Calculated properties

Within HSE06, orthorhombic SrZnO2 (strontium zinc oxide) (space group Pnma, no. 62) (at a pressure of 8 GPa) (remark: without LO-TO splitting) is found to have an ω_max(Γ) of 674 cm-1. tetragonal MgZn2O3 (space group I-4m2, no. 119) was studied in PBEsol, where its calculated direct band gap equals 1.406 eV. Measurements on MgZn2O3 (alloy, P63mc) find a band gap of 3.99 eV (film, optical transmission). Within PET-MAD-S 1.6 (machine-learned potential), triclinic Ca3Sn2GeTe6 (space group P1, no. 1) is found to have a bulk modulus B0 of 34 GPa. tetragonal Y2O2Te (yttrium oxytelluride) (space group I4/mmm, no. 139) (ε_biax = +1.6% in the (110) plane) was studied in PBEsol, where its V/N equals 19.1 Å^3/atom.